Computed values

Mg2Cd3Te5 (space group Cm) by DFT-HSE06 -> calculated widest gap near the Fermi level 2.130 eV, calculated gap between filled and empty levels 2.130 eV [lab value: Cd0.6Mg0.4Te (alloy, F-43m): band gap = 2.35 eV (film, 5 K)]
trigonal AlGaAs2 (space group #156), neutral missing Ga atom (VGa) (site 1 of 3), supercell of 48 atoms by PBEsol+D3(BJ) (remark: doubtful) -> net spin moment of the cell 0.992 μB
orthorhombic Al3InN4 (space group #38), neutral Al interstitial (Al_i), 32-atom simulation cell, with respect to the elemental phases by DFT-PBEsol -> defect formation energy 5.50 eV
Mg2InBi (space group Pmmn), (100) surface, 10.6 Å film by DFT-HSE06 (remark: doubtful: the cells may differ in a second way, such as a distortion that only some of them made, so their differences needn't come from the stated change) -> work function 3.65 eV
A-type Y2O3 (space group P-3m1) by DFT-HSE06 -> volume 13.5 Å³ per atom [lab value: Y2O3 (Ia-3): volume = 14.91 Å³/atom (diffraction)]
tetragonal MoV2O6 (space group #136), (101)-oriented surface, 8.1-Å-thick slab by HISS -> ionization potential 5.76 eV
YRh2PdGa4 (space group R-3m), neutral Ga-on-Pd antisite, 32-atom cell by rev-vdW-DF2 -> density of states within about 0.4 eV of the Fermi level 0.462 states/eV per atom
monoclinic InAuTe2 (space group #4) by HISS -> calculated widest gap near the Fermi level 0.935 eV, calculated gap between filled and empty levels 0.935 eV
SrMg3Cu (space group P21/m) by HISS -> density of states within about 0.2 eV of the Fermi level 0.436 states/eV per atom
CaMn2SnO6 (space group R3), Ga substituting for Sn, 1 in 4 by DFT-HSE06 (remark: doubtful) -> calculated widest gap near the Fermi level 0.710 eV
wurtz-stannite FeCu2SiS4, Ga substituting for Si (GaSi), substituted fraction x = 1/4 by SOGGA11 (remark: doubtful: it includes the strain energy of another functional's geometry) -> substitution energy 0.03 eV
Mn2Rh6B (space group Fm-3m), (111) surface, 8.9 Å film by DFT-PBEsol -> surface energy 2.34 J/m²